SnCuIn (I4/mmm) | PET-MAD-S 1.6 (machine-learned potential) | cell volume per atom 21.1 Å³ per atom
orthorhombic dinickel germanide, (010) biaxial strain, ε = -1.5% | PBE | cell volume per atom 11.8 Å³ per atom
ZrMn4Al8 (I4/mmm) | PBE | cell volume per atom 14.2 Å³ per atom
CuScOTe (Pmm2), (001) biaxial strain, ε = +1% | SevenNet-l3i5 (machine-learned potential) | cell volume per atom 19.3 Å³ per atom
Zn₂PdTi (Fm-3m), uniaxial strain ε = +2.4% along [110] | PBE | cell volume per atom 14.8 Å³ per atom
AgCu5I6 (Pm), -0.75% uniaxial strain along [010] | GFN1-xTB (tight binding) | cell volume per atom 30.6 Å³ per atom
Ni₄CoMn₃ (Cmmm), (001) biaxial strain, ε = +0.8% | PBE | cell volume per atom 12.1 Å³ per atom
Sr4RuCrO8 (Cmmm) | PBE+U | cell volume per atom 13.9 Å³ per atom
Al₂TaTi (Amm2), (010) biaxial strain, ε = -1% | PET-MAD-S 1.6 (machine-learned potential) | cell volume per atom 16.1 Å³ per atom
Ge₂SiC (P-6m2), at 4 GPa | GFN1-xTB (tight binding) (remark: doubtful: it relaxed to a cell whose proportions differ from the given one's by over 8%) | cell volume per atom 17.3 Å³ per atom
Ge₃C (P3m1) | LDA | cell volume per atom 16.9 Å³ per atom
Zr3SnO8 (I-42m) | PBEsol | cell volume per atom 11.3 Å³ per atom
gray antimony (Sb) | PBE | cell volume per atom 31.8 Å³ per atom; vs expt.: volume 30.20 Å³/atom (diffraction)
Mo2S3Se (P3m1), -2% uniaxial strain along [0001] | PBE+D3(BJ) | cell volume per atom 17.5 Å³ per atom
WGeO4 (F-43m), at 1.5 GPa | PBE | cell volume per atom 31.3 Å³ per atom
NaCl-type zinc telluride | PBE | cell volume per atom 24.4 Å³ per atom; vs expt.: ZnTe (F-43m): volume 28.22 Å³/atom (diffraction)
Ca₃Ag₃PBi₂ (P-6) | PET-OMat-S (machine-learned potential) | cell volume per atom 24.7 Å³ per atom
cubic calcium titanium oxide | optB88-vdW | cell volume per atom 11.6 Å³ per atom; vs expt.: CaTiO3 (Pnma): volume 11.18 Å³/atom (diffraction)
Pb5Hf4ZrO15 (Cmm2), +1% biaxial strain in the (001) plane | MACE-MPA-0 (machine-learned potential) | cell volume per atom 14.9 Å³ per atom
LaScSb (I4/mmm) | PET-OMAD-S (machine-learned potential) | cell volume per atom 27.8 Å³ per atom
Ni₂PtFe (Pmma), uniaxial strain ε = +1.2% along [100] | PBEsol | cell volume per atom 12.0 Å³ per atom
ordered Zr₀.₄Ti₀.₆N (C2/m), at 3 GPa | PBEsol | cell volume per atom 10.3 Å³ per atom
ordered In₀.₅Ga₀.₅P (P3m1) | PBE | cell volume per atom 23.8 Å³ per atom
ZrHfSn₂O₆ (P4/mmm) | SevenNet-l3i5 (machine-learned potential) | cell volume per atom 14.5 Å³ per atom